Experimentally, unstrained SnS (Pnma) has a band gap of 1.07 eV.
Q: What does evGW0@r2SCAN give for herzenbergite (tin monosulfide) ((100) in-plane biaxial strain of +2%) (remark: doubtful: the result may owe much to the strain of another method's geometry)?
A: The calculated E_g is 1.67 eV.

Q: What does DFT (PBEsol) give for AgSnGaF6 (P312)?
A: The calculated E_g is 2.50 eV.

Task: estimate the HSEsol result for Y3FeSb (Pm-3m).
Answer: calculated E_g 0.00 eV

Task: estimate the B3LYP result for Sc3HF2Br3I3 (Cm).
Answer: calculated E_g 3.29 eV

Q: What does HSE12s+SOC give for LaZrCo2Si2 (P-3m1) (-3% (0001) biaxial strain, out-of-plane dimension fixed)?
A: The calculated E_g is 0.00 eV.

Task: estimate the DFT (PBEsol) result for Na2CdZnP2 (P-6m2).
Answer: calculated E_g 0.27 eV

Task: estimate the HISS result for Co4CdInGe4 (C2/m).
Answer: calculated E_g 0.00 eV

Task: estimate the hybrid DFT (HSE06) result for NbWV2Ge2 (P4mm).
Answer: calculated E_g 0.00 eV

Q: What does HSEsol give for CoPd5 (P-62m)?
A: The calculated E_g is 0.00 eV.

Q: What does BEEF-vdW give for CaLa2Hg3 (P4/mmm)?
A: The calculated E_g is 0.00 eV.

Q: What does MGGAC give for AuBiW2O8 (P-1)?
A: The calculated E_g is 2.10 eV.

Q: What does r2SCAN50 give for HgHCl (P1)?
A: The calculated E_g is 4.96 eV.

Experimentally, Al0.8In0.2N (alloy, P63mc) has a band gap of 4.24 eV (film, along c, 300 K, spectroscopic ellipsometry).
Q: What does DFT (r2SCAN) give for InAl4N5 (R-3m) (+1.6% biaxial strain in the (0001) plane)?
A: The calculated E_g is 3.36 eV.

Task: estimate the M06-SX result for CuSn2 (Fm-3m) (on the lattice of PdSn2).
Answer: calculated E_g 0.00 eV

Task: estimate the hybrid DFT (HSE06) result for CaGa4 (I4/mmm).
Answer: calculated E_g 0.00 eV

Q: What does r2SCAN-L give for Ge3S2Se3Te (P3m1)?
A: The calculated E_g is 0.00 eV.

Experimentally, Cd0.5Zn0.5S0.5Se0.5 (wurtzite, P63mc) has a band gap of 2.45 eV (film, 300 K, optical transmission).
Task: estimate the optPBE-vdW result for ordered Cd0.5Zn0.5S0.5Se0.5 (Pmm2).
Answer: calculated E_g 0.81 eV

Task: estimate the hybrid DFT (HSE06) result for CsCd2BO3BrCl (R3).
Answer: calculated E_g 4.14 eV

Task: estimate the LDA (VWN) result for MgSn5 (P-62m).
Answer: calculated E_g 0.00 eV

Task: estimate the DFT (PBEsol) result for Ba2AuP (Fm-3m).
Answer: calculated E_g 0.56 eV

Q: What does HISS give for MnAu2 (I4/mmm)?
A: The calculated E_g is 0.00 eV.

Task: estimate the DFT (PBEsol) result for ordered IrPTe0.75S0.25 (R3).
Answer: calculated E_g 0.76 eV

Task: estimate the HSE06+D3(BJ) result for ordered VSeBr0.25Cl0.75 (Cm).
Answer: calculated E_g 1.16 eV

Q: What does r2SCANh give for silicon ditelluride (Ibam) (+1.5% (001) biaxial strain, out-of-plane dimension fixed)?
A: The calculated E_g is 1.02 eV.